Calculations on rhombohedral ordered CdS₀.₅Se₀.₂₅Te₀.₂₅ in R3m, No. 160 (+1% equibiaxial strain in (0001)) with DFT (PBEsol) yield a lattice constant a of 4.324 Å, a lattice constant c of 41.75 Å, a density of 5.310 g/cm³, a mean distance to the nearest neighbour of 2.584 Å, a shortest distance from Cd to its first shell of neighbours of 2.516 Å and a longest distance from Cd to its first shell of neighbours of 2.809 Å.
With DFT (PBE), we obtain for trigonal MgO₃Zn₂ in P3̄m1, No. 164 (at a pressure of 6 GPa) a lattice constant a of 3.015 Å, a lattice constant c of 7.361 Å, a density of 5.820 g/cm³, a mean distance to the nearest neighbour of 2.120 Å, a shortest distance from Mg to its first shell of neighbours of 2.099 Å and a longest distance from Mg to its first shell of neighbours of 2.099 Å.
With DFT (PBE), we obtain for tetragonal O₆Pb₂TaY in P4/mmm, No. 123 (at a pressure of 12 GPa) a lattice constant a of 4.115 Å, a lattice constant c of 8.225 Å, a density of 9.300 g/cm³ and a mean distance to the nearest neighbour of 2.159 Å.
With DFT (PBEsol), we obtain for tetragonal ordered SrHf₀.₅Zr₀.₅O₃ in P4/mmm, No. 123 a lattice constant a of 4.118 Å, a lattice constant c of 8.237 Å, a density of 6.432 g/cm³ and a mean distance to the nearest neighbour of 2.226 Å.
Calculations on SrCo6Si6 in Ibam with DFT (PBE) yield a lattice constant a of 7.481 Å, a lattice constant b of 7.760 Å and a lattice constant c of 11.64 Å.
In experiments on Si (Cmcm), a = 3.818, b = 10.692, c = 12.637 Å (powder X-ray diffraction, on the paper's own axes) and the density is 2.163 g/cm³ (Si24). Calculations on open-framework Si (Si24) in Cmcm, No. 63 with DFT (PBE) yield a lattice constant a of 3.852 Å, a lattice constant b of 10.75 Å, a lattice constant c of 12.74 Å, a density of 2.122 g/cm³, a mean distance to the nearest neighbour of 2.353 Å and a shortest distance from Si to another atom of 2.348 Å.
Calculations on orthorhombic FeMn₂Ni₉ in Cmmm, No. 65 (+1% equibiaxial strain in (001)) with DFT (PBEsol) yield a lattice constant a of 4.998 Å, a lattice constant b of 15.00 Å, a lattice constant c of 3.467 Å, a density of 8.866 g/cm³, a mean distance to the nearest neighbour of 2.467 Å and a shortest distance from Ni to its first shell of neighbours of 2.462 Å.
With DFT (PBE), we obtain for orthorhombic CuIInP in I2₁2₁2₁, No. 24 a lattice constant a of 5.870 Å, a lattice constant b of 6.112 Å, a lattice constant c of 12.53 Å, a density of 4.967 g/cm³, a mean distance to the nearest neighbour of 2.470 Å and a shortest distance from I to its first shell of neighbours of 2.852 Å.
Calculations on tetragonal BN₂Sc in P4/mmm, No. 123 (at a pressure of 6 GPa) with DFT (PBE) yield a lattice constant a of 2.957 Å, a lattice constant c of 4.183 Å, a density of 3.803 g/cm³, a mean distance to the nearest neighbour of 2.091 Å and a mean distance from the B site to its 6 nearest neighbours of 2.091 Å.
Calculations on orthorhombic CoW₅ in Cmmm, No. 65 (at a pressure of 2.5 GPa) with DFT (PBEsol) yield a lattice constant a of 3.158 Å, a lattice constant b of 12.97 Å, a lattice constant c of 4.347 Å, a density of 18.25 g/cm³, a mean distance to the nearest neighbour of 2.643 Å and a shortest distance from W to its first shell of neighbours of 2.640 Å.
When TiO2 (Pbcn) is measured, a = 4.531, b = 5.501, c = 4.906 Å (powder, on the paper's own axes). When unstrained TiO2 (α-PbO2 type, Pbcn) is measured, the density is 4350 kg/m³ (theoretical density from unit cell). With DFT (PBEsol), we obtain for TiO2-II in Pbcn (+1% biaxial strain in the (010) plane) a lattice constant a of 4.587 Å, a lattice constant b of 5.443 Å, a lattice constant c of 4.935 Å, a density of 4.306 g/cm³, a mean distance to the nearest neighbour of 1.879 Å and a shortest distance from Ti to its first shell of neighbours of 1.879 Å.
Calculations on BaNiTl4 in Pmma with DFT (PBE) yield a lattice constant a of 8.778 Å, a lattice constant b of 4.578 Å and a lattice constant c of 8.423 Å.
Calculations on SrCd4S5 in R-3m (at 3 GPa) with DFT (PBEsol) yield a lattice constant a of 3.875 Å, a lattice constant c of 46.67 Å, a density of 5.726 g/cm³, a mean distance to the nearest neighbour of 2.704 Å, a shortest distance from S to its first shell of neighbours of 2.674 Å and a longest distance from S to its first shell of neighbours of 2.868 Å.
With DFT (PBE), we obtain for tetragonal FeLi₂Te₂ in P4̄m2, No. 115 (remark: not the ground state) a lattice constant a of 4.410 Å, a lattice constant c of 6.658 Å, a density of 4.168 g/cm³, a mean distance to the nearest neighbour of 2.730 Å, a shortest distance from Li to its first shell of neighbours of 2.707 Å and a longest distance from Li to its first shell of neighbours of 2.820 Å.
Measurements on Zr2Al3C4 (P63/mmc) find a = 3.34 Å (film, in-plane X-ray diffraction). Measurements on Zr2Al3C4 (P63mc) find a density of 4.73 g/cm³ (ceramic). With DFT (r2SCAN), we obtain for Zr2Al3C4 in P63/mmc a lattice constant a of 3.348 Å, a lattice constant c of 22.21 Å, a density of 4.796 g/cm³ and a mean distance to the nearest neighbour of 2.108 Å.
With DFT (PBEsol), we obtain for Hf3ZrO8 in I-42m (-1% uniaxial strain along [001]) a lattice constant a of 5.041 Å, a lattice constant c of 10.18 Å, a density of 9.686 g/cm³, a mean distance to the nearest neighbour of 2.063 Å, a shortest distance from O to its first shell of neighbours of 2.059 Å and a longest distance from O to its first shell of neighbours of 2.572 Å.
With DFT (PBE), we obtain for monoclinic AsLaS₃ in P2₁/m, No. 11 a lattice constant a of 5.385 Å, a lattice constant b of 6.476 Å, a lattice constant c of 6.894 Å, a density of 4.448 g/cm³, a mean distance to the nearest neighbour of 2.398 Å and a β of the conventional cell of 105.7 °.
With DFT (PBEsol), we obtain for orthorhombic AlBN₂ in Pmc2₁, No. 26 a lattice constant a of 2.817 Å, a lattice constant b of 5.014 Å, a lattice constant c of 4.556 Å, a density of 3.396 g/cm³, a mean distance to the nearest neighbour of 1.657 Å and a shortest distance from Al to its first shell of neighbours of 1.841 Å.
With DFT (r2SCAN), we obtain for orthorhombic Cd₃Hg₃STe₅ in Pmmm, No. 47 (at a pressure of 6 GPa) a lattice constant a of 4.077 Å, a lattice constant b of 5.883 Å, a lattice constant c of 12.37 Å, a density of 9.008 g/cm³, a mean distance to the nearest neighbour of 2.849 Å and a shortest distance from Cd to its first shell of neighbours of 2.699 Å.
Calculations on rhombohedral CdLa₂MnO₆ in R3̄, No. 148 with PBE+U yield a lattice constant a of 5.854 Å and a lattice constant c of 13.56 Å.
With PBE+D3(BJ), we obtain for trigonal S₃SeTaW in P3m1, No. 156 (+1% equibiaxial strain in (0001)) a lattice constant a of 3.293 Å, a lattice constant c of 12.14 Å, a density of 7.864 g/cm³, a mean distance to the nearest neighbour of 2.465 Å, a shortest distance from Se to its first shell of neighbours of 2.547 Å and a longest distance from Se to its first shell of neighbours of 2.547 Å.
With DFT (PBEsol), we obtain for orthorhombic ordered LiCl₀.₅Br₀.₅ in Amm2, No. 38 a lattice constant a of 3.596 Å, a lattice constant b of 3.451 Å, a lattice constant c of 12.56 Å, a density of 2.754 g/cm³ and a mean distance to the nearest neighbour of 2.558 Å.
Calculations on monoclinic TaW in P2/m, No. 10 with DFT (PBE) yield a lattice constant a of 2.825 Å, a lattice constant b of 4.581 Å, a lattice constant c of 7.908 Å, a density of 17.76 g/cm³, a mean distance to the nearest neighbour of 2.749 Å and a β of the conventional cell of 90.65 °.
Calculations on orthorhombic ordered NbTi₃Si₃.₅Ge₀.₅ in Pmmm, No. 47 with DFT (r2SCAN) yield a lattice constant a of 3.604 Å, a lattice constant b of 4.412 Å, a lattice constant c of 15.11 Å, a density of 5.130 g/cm³, a mean distance to the nearest neighbour of 2.596 Å and a shortest distance from Si to its first shell of neighbours of 2.551 Å.